First-principles data

Calculations on D03 Cu₃Al with r2SCAN yield a density of states within about 0.2 eV of the Fermi energy of 0.265 states/eV per atom and a mean Fermi speed of 12.04 10⁵ m/s.

With PBEsol, we obtain for the (11-20) surface of MoP in P-6m2 (8.0 Å film) a density of states within about 0.2 eV of the Fermi energy of 0.940 states/eV per atom.

Calculations on trigonal LiFeSSe in P3m1 with PBEsol yield a density of states within about 0.2 eV of the Fermi energy of 0.561 states/eV per atom and a mean Fermi speed of 4.106 10⁵ m/s.

Calculations on B27 iron monoboride with optB88-vdW yield a density of states within about 0.2 eV of the Fermi energy of 0.819 states/eV per atom, a spin polarization ratio near the Fermi energy of -74.66 % and a maximum site-projected spin moment of 1.204 μ_B. Measurements on it find an ordered moment of 1.1 μB (for Fe, 4 K, magnetisation).

Calculations on monoclinic NiCu₅ in C2/m with PBEsol yield a density of states within about 0.2 eV of the Fermi energy of 0.415 states/eV per atom.

With WC, we obtain for the (001) surface of Ti3CN2 in I4/mmm (19.1 Å film) a density of states within about 0.2 eV of the Fermi energy of 0.345 states/eV per atom.

With optB88-vdW, we obtain for a (010)-oriented orthorhombic TiTaAl₄ surface in Amm2 (5.8 Å film) a density of states within about 0.2 eV of the Fermi energy of 0.589 states/eV per atom.

Calculations on a (001)-oriented film of FeCo₂ (about 8 Å thick ({0001} on the underlying hexagonal axes), with Ru for the outermost Fe) with optB88-vdW yield a density of states within about 0.2 eV of the Fermi energy of 1.186 states/eV per atom, a spin polarization ratio near the Fermi energy of -1.59 % and a maximum site-projected spin moment of 2.287 μ_B.

With PBEsol, we obtain for L12 PdAu₃ (remark: doubtful) a density of states within about 0.2 eV of the Fermi energy of 0.327 states/eV per atom.

Calculations on a (112̄0)-oriented rhombohedral Ta₂BP surface in R3̄m (5.0 Å film) with PBEsol yield a density of states within about 0.2 eV of the Fermi energy of 0.603 states/eV per atom.

Calculations on a (110)-oriented film of iron rhodium (FeRh) (about 11 Å thick, with In for the outermost Fe) with PBEsol yield a density of states within about 0.2 eV of the Fermi energy of 0.689 states/eV per atom, a spin polarization ratio near the Fermi energy of -44.73 % and a maximum site-projected spin moment of 3.233 μ_B.

Calculations on marcasite-type chromium diantimonide with LDA yield a density of states within about 0.2 eV of the Fermi energy of 0.592 states/eV per atom, a spin polarization ratio near the Fermi energy of -90.23 % and a maximum site-projected spin moment of 1.980 μ_B. Experimentally, CrSb2 (Pnnm) has an ordered moment of 1.94 μB (for Cr, by neutron diffraction).